Computed values

formula	symmetry	system	theory	remark	maximum zone-center phonon frequency (no LO-TO splitting) [cm^-1]	experiment
AgCuSc2S4	I-4	-	MACE-MPA-0 (machine-learned potential)	without LO-TO splitting	324	-
Ga3NPAs	P3m1, #156	-	PET-OMAD-S (machine-learned potential)	without LO-TO splitting	551	-
Pb9SnSi6	P3m1, #156	-	PET-MAD-S 1.6 (machine-learned potential)	without LO-TO splitting	345	-
rutile MgF2	P42/mnm	-4.5% uniaxial strain along [100], other dimensions held	PBEsol	without LO-TO splitting	542	unstrained MgF2 (rutile, P42/mnm): highest zone-centre phonon = 511.2 cm⁻¹ (single crystal, 300 K, Raman spectroscopy)
CsCl-type YMg	-	-	PET-OMat-S (machine-learned potential)	without LO-TO splitting	220	-
AlAuF4	Cmmm, #65	-	PBEsol	without LO-TO splitting	619	-
ordered Ge2.5Si0.5N4	F-43m, #216	-	PBE	without LO-TO splitting	826	-
Ga2InAs3	I-4m2, #119	+1.6% biaxial strain in (001), no Poisson relaxation	GFN1-xTB (tight binding)	without LO-TO splitting	224	-
Ag2CuCo	P4/mmm, #123	-	SevenNet-l3i5 (machine-learned potential)	without LO-TO splitting	211	-
ordered Sn0.5Ge0.5	Pmma, #51	applied [100]–[010] shear of +2.25%	PBE+D3(BJ)	without LO-TO splitting	225	-
MoTiSi	P-62m, #189	-	PET-OMat-S (machine-learned potential)	without LO-TO splitting	439	-
ScAl3N4	Pm-3m	-	PET-MAD-S 1.6 (machine-learned potential)	without LO-TO splitting	722	-
cubic Laves phase PbAu2	-	(110) in-plane biaxial strain of +1.2%	PBEsol	without LO-TO splitting	181	-
PbSnSi14	P-42m, #111	-	GFN1-xTB (tight binding)	without LO-TO splitting	429	-
ordered In0.5Ga0.5N	P-4m2, #115	applied [110]–[001] shear of +5.4%	PBE	without LO-TO splitting	592	-
Ti2LuS4I	P4/mmm, #123	-	SevenNet-l3i5 (machine-learned potential)	without LO-TO splitting	354	-